Computed values

Compound; Symmetry; System; Functional; Remark; Result; expt.
CsTlF3; Fm-3m, No. 225; +2% biaxial strain in the (001) plane, other dimensions held; GGA-PBE; -; calculated energy gap 1.85 eV; -
MgO; F-43m, No. 216; -; B3LYP; -; calculated energy gap 5.65 eV; MgO (rock salt, Fm-3m): band gap 7.7 eV
LuNi2B2C; I4/mmm, No. 139; +1.5% uniaxial strain along [110], other dimensions held; GGA-PBEsol; -; "average DOS within approximately ±0.2 eV of the Fermi level 0.488 states/eV per atom; total energy per atom referenced to zero strain 2.561 meV/atom; uniaxial stress (tension positive) 5.346 GPa"; -
hexagonal La2O3; P-3m1, No. 164; +1% uniaxial strain along [0001]; r²SCAN+D3(BJ); doubtful; harmonic average of the effective mass of holes over crystal directions 1.843 m_e; -
InAlN2; Pmn21, No. 31; -; HSE06@PBE; -; calculated smallest direct gap 2.176 eV; Al0.5In0.5N (alloy, wurtzite, P63mc): optical gap 2.56 eV (film, sputtered on sapphire, degenerate n-type 10^20-10^21 cm-3, Burstein-Moss shifted)
Ru4Pb3Si; R3, No. 146; -; GGA-PBE; -; ΔHf 0.34 eV/atom; -
Sr2ScTaO6; Amm2, No. 38; +1.8% shear strain between [001] and [100]; GGA-PBEsol; doubtful: the cell may not be fully relaxed; average electron effective mass 0.45 m_e; -
TiMoTe4; C2/m, No. 12; +2% uniaxial strain along [010]; LDA; -; average DOS within approximately ±0.4 eV of the Fermi level 0.723 states/eV per atom; -
PbSiGe2; P3m1, No. 156; on the lattice of SnSiGe2; LDA; -; average DOS within approximately ±0.2 eV of the Fermi level 0.149 states/eV per atom; -
CoCu3; Cmmm, No. 65; -; GGA-PBEsol; -; net magnetization 0.36 Bohr magnetons per atom; -
CoAuC2; Amm2, No. 38; on the lattice of CoCuC2; GGA-PBE; -; "average nearest-neighbor distance 1.717 Å; mean first-shell distance ⟨R⟩ for the Au site 2.034 Å"; -
Ge3In2O6; I4/mmm; -; r²SCAN; -; minimum optical phonon frequency ω_min at the Γ point (imaginary modes negative) -203.3 cm-1; -
ZrSiO4; F-43m, No. 216; -; GGA-PBEsol; -; B0 108 GPa; ZrSiO4 (zircon, tetragonal, I41/amd): bulk modulus 230 GPa (earlier measurement)
AlCu; R-3m; -; GGA-PBEsol; -; ΔHf -0.12 eV/atom; AlCu (C2/m): formation enthalpy -9.8 kcal/mol (298 K)
HfTiO4; I-4m2, No. 119; at 10 GPa; PBE0; -; calculated energy gap 4.60 eV; HfTiO4 (orthorhombic, Pbcn): optical gap 3.42 eV (nanostructure, nanocrystalline sputtered film, allowed indirect transition, optical transmission)
K2Be2AsSb; P-6m2, No. 187; -; PBE+D3(BJ); -; ΔHf -0.25 eV/atom; -
Ag2PdO2; Immm, No. 71; +2.4% biaxial strain in the (001) plane; MACE-MPA-0 (machine-learned potential); -; average volume per atom 14.6 Å³ per atom; unstrained Ag2PdO2 (Immm): volume 13.56 Å³/atom (diffraction)
InSe; -; 2D slab, -1.2% uniaxial strain in its plane, at right angles to a shortest lattice vector; GGA-PBEsol; -; average electron effective mass 0.17 m_e; -
cubic TiS2; Fd-3m; +2.25% biaxial strain in the (001) plane; GGA-PBE; -; average volume per atom 20.2 Å³ per atom; unstrained TiS2 (C2/m): volume 39.12 Å³/atom (diffraction)
Ta3NiSi4; Pm, No. 6; -; vdW-DF-cx; -; average DOS within approximately ±0.2 eV of the Fermi level 0.436 states/eV per atom; -
PtS2; P-3m1, No. 164; -0.8% uniaxial strain along [1-100]; GFN1-xTB (tight binding); -; "total energy per atom referenced to zero strain -184.1 meV/atom; uniaxial stress (tension positive) -4.025 GPa"; -
Pb3Si3N8; R3, No. 146; -; LAK; -; calculated energy gap 0.70 eV; -
Pb4Mg4S7Se; Cm; -1% biaxial strain in the (100) plane; GGA-PBEsol; -; average electron effective mass 0.72 m_e; -
InBN2; P3m1, No. 156; -; SevenNet-l3i5 (machine-learned potential); -; average volume per atom 10.8 Å³ per atom; -
ZrTiS3Se; P3m1, No. 156; +3.6% shear strain between [1-100] and [0001]; r²SCAN+D3(BJ); -; "average nearest-neighbor distance 2.510 Å; smallest first-neighbour distance of zirconium 2.541 Å; d_max from Zr to its first coordination shell 2.545 Å"; -
MoSSe; P63mc, No. 186; -0.8% uniaxial strain along [1-100]; LDA; without LO-TO splitting; ω_max(Γ) 449 cm-1; MoSSe (P3m1): highest zone-centre phonon 442 cm⁻¹ (film, 1 layer, 10 K, Raman)
HfTiN2; P4/mmm, No. 123; +1% biaxial strain in the (001) plane; PET-OMAD-S (machine-learned potential); without LO-TO splitting; ω_max(Γ) 584 cm-1; -
Sr3VRu2O9; P63/mmc; -; PBE+U; -; largest local spin magnetic moment μ_spin 0.970 μB; -
Re2S3Se; -; sheet; WC; -; average DOS within approximately ±0.2 eV of the Fermi level 0.251 states/eV per atom; -
Fe2Co2Pd3Ni; P2/m, No. 10; +0.8% biaxial strain in the (001) plane; GGA-PBE; -; "d_max from Co to its first coordination shell 2.716 Å; ε⊥ (normal to the (001) plane) -0.493 %"; -
BP; -; 2D slab; LDA; -; CBM depth below vacuum 4.46 eV; -
LuVIn; Fmm2; -0.75% biaxial strain in the (010) plane; GGA-PBEsol; -; "average DOS within approximately ±0.4 eV of the Fermi level 0.701 states/eV per atom; largest local spin magnetic moment μ_spin 2.050 μB; total energy per atom referenced to zero strain 1.172 meV/atom; direction-averaged in-plane stress σip (positive for tension) -1.309 GPa"; -